Computed values

β-Mg2P2O7 / HSE06 / calculated bandgap energy: 7.5 eV
La8Sc7RhO24 (P-1) / HSE06 / calculated bandgap energy: 4.0 eV
monoclinic Ba3Si4P6 (P2_1/m) / HSE06 / calculated bandgap energy: 1.1 eV
calcite-type InBO3 (R-3c) / evGW0 / calculated bandgap energy: 5.8 eV; vs measured: band gap = 5.3 eV (calcite type, powder)
wurtzite-kesterite Ag2ZnSiS4 / DD-r2SCANH with spin-orbit coupling / calculated bandgap energy: 3.4 eV; vs measured: optical gap = 3.28 eV (at an unstated temperature, by diffuse reflectance spectroscopy)
hexagonal LaNi3Cu2 (P6/mmm) / r2SCAN / calculated bandgap energy: 0.0 eV; vs measured: band gap = 0 eV (Haucke compound, a metal, no gap)
CaSnO3 (Pnma) / HSE06 / calculated bandgap energy: 4.2 eV; vs measured: band gap = 4.4 eV (powder, diffuse reflectance)
monoclinic BiScS2 (P2_1/m) / HSE06 / calculated bandgap energy: 0.0 eV
monoclinic BiSc3S6 (C2/c) / HSE06 / calculated bandgap energy: 2.5 eV
tetragonal LaNbN2 (P4/nmm) / HSE06 / calculated bandgap energy: 0.0 eV
roquesite (CuInS2) / an optimally tuned hybrid with spin-orbit coupling / calculated bandgap energy: 1.4 eV; vs measured: band gap = 1.55 eV (bulk)
trechmannite (AgAsS2) / HSE06 / calculated bandgap energy: 2.2 eV; vs measured: AgAsS2 (phase not stated): band gap = 2.08 eV (295 K, indirect, polarization perpendicular to crystal axis, indirect absorption edge)
tetragonal NaMgSb (P4/nmm) / HSE06 / calculated bandgap energy: 1.6 eV
orthorhombic AgZnGaS3 (C222_1) / DD-r2SCANH with spin-orbit coupling / calculated bandgap energy: 2.8 eV
tetragonal ZnPt(CN)4 (P4_2/mcm) / HSE06 / calculated bandgap energy: 5.5 eV
Ca32Ti7NbN32 (P1) / r2SCANh / calculated bandgap energy: 0.6 eV
K2ZnGe2O6 (C2221), start: r²SCAN / GW (G₀W₀@r2SCAN) / calculated bandgap energy: 6.0 eV
Zr15IrSi16 (C2) / r2SCAN / calculated bandgap energy: 0.0 eV
orthorhombic MgGa2SnN4 (Pmn2_1) / HSE06 / calculated bandgap energy: 2.6 eV
hexagonal ScVB4 (P6/mmm) / PBEsol / calculated bandgap energy: 0.0 eV
Cu24TaP7Se16S16 (Cm) / r2SCANh / calculated bandgap energy: 1.6 eV
Ca3SnSe4 (P4/mmm) / HSE06 / calculated bandgap energy: 0.7 eV
orthorhombic Na2SiP2 (Ibam), start: r²SCAN / GW (G₀W₀@r2SCAN) / calculated bandgap energy: 2.0 eV
orthorhombic Ag2HgSI2 (Cmc2_1) / HSE06 / calculated bandgap energy: 2.4 eV
hexagonal Na3Sr3GaAs4 (P6_3mc) / DD-r2SCANH with spin-orbit coupling / calculated bandgap energy: 1.3 eV
ZnIn2Te4 (I-4) / HSE06 / calculated bandgap energy: 1.7 eV; vs measured: band gap = 1.4 eV (indirect, photoconductivity)
triclinic Ba5BiIr4O18 (P1) / HSE06 / calculated bandgap energy: 1.6 eV
BaSi4O9 (P-6c2) / an optimally tuned hybrid with spin-orbit coupling / calculated bandgap energy: 8.0 eV
orthorhombic SnO2 (Pbcn) / HSE06 / calculated bandgap energy: 3.1 eV; vs measured: SnO2 (phase not stated): band gap = 3.6 eV (bulk, approximate)
monoclinic Ti4NbC4N (C2/m) / r2SCAN / calculated bandgap energy: 0.0 eV
orthorhombic MgCd2Se3 (Cmc2_1) / DD-r2SCANH with spin-orbit coupling / calculated bandgap energy: 2.6 eV
orthorhombic Ca3PbS4 (Pmmm) / HSE06 / calculated bandgap energy: 2.6 eV